Calculated properties

With PBE+D3(BJ), we obtain for TiReSe4 (P-6m2) a net magnetic moment μ of 0.1 μ_B/atom.

Calculations on Fe$_{2}$InAgTe$_{4}$ (I$\bar{4}$2m, no. 121) (+1.5% biaxial strain in (001), no Poisson relaxation) with PBEsol yield a mean nearest-neighbour (NN) spacing of 2.626 Å, a shortest bond length from Fe to its first coordination sphere of 2.566 Å and a maximum distance from Fe to its first-shell neighbors of 2.566 Å.

Calculations on Heusler MnCo2Sb (Fm-3m) with r2SCAN yield a net magnetic moment μ of 1.5 μ_B/atom.

Calculations on AlAgNCl (R3m, no. 160) with r2SCAN+D4 (remark: doubtful) yield a mean Fermi velocity ⟨v$_{F}$⟩ of 2.439 10⁵ m/s.

With PBEsol, we obtain for Ti$_{3}$NbSi$_{8}$ (Pmm2, no. 25) (-2% axial strain in the [100] direction) a volume per atom of 14 Å3/atom.

With TPSS, we obtain for NbW (I41/amd) (-3% biaxial strain in the (110) plane) a D(E$_{F}$) of 0.625 states/eV per atom.

With PBEsol, we obtain for HfAg (P4/nmm) (remark: without LO-TO splitting) a top zone-centre optical mode of 166 1/cm.

With MS2, we obtain for hcp lithium (P6$_{3}$/mmc, no. 194) a volume per atom of 20 Å3/atom. Measurements on Li (P63/mmc) find a volume of 21.34 Å³/atom (78 K, diffraction).

With PBE, we obtain for Te$_{3}$MoO$_{12}$ (R$\bar{3}$, no. 148) (+1% biaxial strain parallel to (0001)) an a of 10.59 Å, a unit-cell edge length c of 6.380 Å, a ρ$_{calc}$ of 5.390 g/cc, a mean nearest-neighbour (NN) spacing of 1.928 Å, a shortest bond length from Mo to its first coordination sphere of 1.910 Å and a maximum distance from Mo to its first-shell neighbors of 1.910 Å.

Calculations on TaVS5 (P2/m) with PET-MAD-S 1.6 (machine-learned potential) (remark: without LO-TO splitting) yield a top zone-centre optical mode of 413 1/cm.

Calculations on Cu$_{3}$Pt$_{3}$Co (Imm2, no. 44) (+2.25% biaxial strain parallel to (001)) with PBEsol yield a volume per atom of 13 Å3/atom.

Calculations on Zr$_{2}$BiKO$_{6}$ (Pmm2, no. 25) with PBE0@PBE yield a calculated electronic band gap of 5.5 eV.

Calculations on ZnMgCaN$_{2}$ (P2/c, no. 13) with PBE yield a K$_{0}$ of 109 GPa.

Calculations on TiSiC$_{2}$ (P3m1, no. 156) (-0.5% biaxial strain parallel to (11$\bar{2}$0)) with MACE-MPA-0+D3(BJ) (machine-learned potential) yield a volume per atom of 11 Å3/atom.

Calculations on BaSrZr2O6 (Amm2) (+3% biaxial strain in the (010) plane) with PBE yield an average in-plane stress (σ$_{xx}$ + σ$_{yy}$)/2 (tensile > 0) of 7.048 GPa.

With PBEsol, we obtain for AuK$_{5}$As$_{2}$ (P6$_{3}$/mmc, no. 194) an a of 5.696 Å, a unit-cell edge length c of 19.16 Å, a ρ$_{calc}$ of 3.347 g/cc, a mean nearest-neighbour (NN) spacing of 2.984 Å, a shortest bond length from As to its first coordination sphere of 2.473 Å and a maximum distance from As to its first-shell neighbors of 2.473 Å. As measured, it has a = 5.73, c = 19.216 Å (single crystal, single-crystal X-ray diffraction).

Calculations on Pb5STe4 (I4/mmm) (-1% biaxial strain in the (001) plane) with AM05 yield a reciprocal of the direction-averaged inverse hole effective mass of 0.121 m_e, a strain energy of 2.576 meV/atom and an average in-plane stress (σ$_{xx}$ + σ$_{yy}$)/2 (tensile > 0) of -1.293 GPa.

Calculations on trigonal Se (P3221) with AM05 yield an elastic tensor component C$_{33}$ of 82.89 GPa, an elastic tensor component C$_{44}$ of 28.78 GPa, a Poisson's ratio from the Hill-averaged bulk and shear moduli of 0.198, a longitudinal sound speed in the polycrystalline material of 2.816 km/s, a polycrystalline transverse sound velocity of 1.727 km/s and a Debye temperature from elastic wave velocities of 190.7 K. When it is measured, the C33 is 74.1 GPa, the C44 is 18.3 GPa (at room temperature, on a single crystal), the Poisson's ratio is 0.27 (from measured elastic constants, ultrasonic), the longitudinal speed of sound is 3350 m/s (293 K) and the Debye temperature is 152 K. When Se (amorphous) is measured, the transverse speed of sound is 0.96 km/s (290 K).

With LDA, we obtain for ordered AgI$_{0.5}$Br$_{0.5}$ (Imm2, no. 44) (remark: doubtful: it includes the strain energy of another functional's geometry) a relative energy E$_{rel}$ (reference: P4/nmm ordering) of -1.051 meV/atom.

With r2SCAN, we obtain for AlAg (P3m1, no. 156) a DOS within ~0.2 eV of E$_{F}$ of 0.251 states/eV per atom and a mean Fermi velocity ⟨v$_{F}$⟩ of 8.384 10⁵ m/s.

With rev-vdW-DF2, we obtain for CuAlNBr (R3m) an enthalpy of formation of 0.0 eV/atom.

With revPBE, we obtain for a two-dimensional (2D) nanosheet of platinum ditelluride (isotropic in-plane strain of +4%) a lowest optical-branch frequency at the BZ center (negative for an imaginary mode) of 116.5 1/cm.

Calculations on orthorhombic Ba2SiO4 (Pnma) (+1.5% biaxial strain in the (010) plane, other dimensions held) with PBEsol (remark: doubtful) yield a reciprocal of the direction-averaged inverse hole effective mass of 2.862 m_e.

With PET-OMat-S (machine-learned potential), we obtain for sodium manganese trifluoride (Pm$\bar{3}$m, no. 221) a volume per atom of 15 Å3/atom. As measured, NaMnF3 (Pnma) has a volume of 12.76 Å³/atom (diffraction).

Calculations on AlGa$_{2}$YN$_{4}$ (P2/m, no. 10) with LDA yield a Debye temperature from elastic wave velocities of 636.5 K.

Calculations on SnHf (Pm$\bar{3}$m, no. 221) with PBEsol yield a DOS within ~0.2 eV of E$_{F}$ of 1.298 states/eV per atom, a mean Fermi velocity ⟨v$_{F}$⟩ of 3.703 10⁵ m/s and a total-energy difference E − E_P213 of 201.2 meV/atom.

Calculations on Sb$_{2}$FeAlO$_{6}$ (C2/m, no. 12) with PW91 (remark: doubtful) yield an enthalpy of formation of -1.5 eV/atom.

Calculations on NbHfPb$_{2}$O$_{6}$ (Pmm2, no. 25) with PBE yield a volume per atom of 14 Å3/atom.

Calculations on NiAs-type platinum monobismuthide with MS2 yield a DOS within ~0.2 eV of E$_{F}$ of 0.468 states/eV per atom and a mean Fermi velocity ⟨v$_{F}$⟩ of 8.888 10⁵ m/s.

Calculations on ZnMnO$_{2}$ (P3m1, no. 156) (+1.6% axial strain in the [1$\bar{1}$00] direction) with MACE-MPA-0 (machine-learned potential) (remark: not the ground state) yield a strain energy of 0.894 meV/atom and a uniaxial tensile stress (negative in compression) of 1.361 GPa.

With PBE, we obtain for L10 CuNi (+1.5% biaxial strain parallel to (100)) a volume per atom of 12 Å3/atom.

Calculations on Sn$_{2}$Ni$_{5}$Pd (Pmm2, no. 25) with PET-OMat-S (machine-learned potential) yield a lowest optical-branch frequency at the BZ center (negative for an imaginary mode) of 89.45 1/cm.